| Formula | Symmetry | System | experiment | Method | Electron affinity [eV] |
|---|---|---|---|---|---|
| chlorargyrite (AgCl) | - | (0 0 1) facet, 14.0 Å film | AgCl (Fm-3m): electron affinity 3 eV | DFT-r2SCAN | 4.20 |
| rock-salt SrTe | - | (1 1 0) facet, 9.5 Å film | SrTe (Fm-3m): electron affinity 2.4 eV (temperature dependence of conductivity and thermionic emission) | DFT-PBE | 2.46 |
| R8 Si | No. 148 | (10-11) facet, 10.5 Å film, hydrogen-capped | - | DFT (LDA) | 3.93 |
| orthorhombic MgGeN2 | - | (0 1 0) facet, 6.6 Å film | - | PBE0@PBE | 2.71 |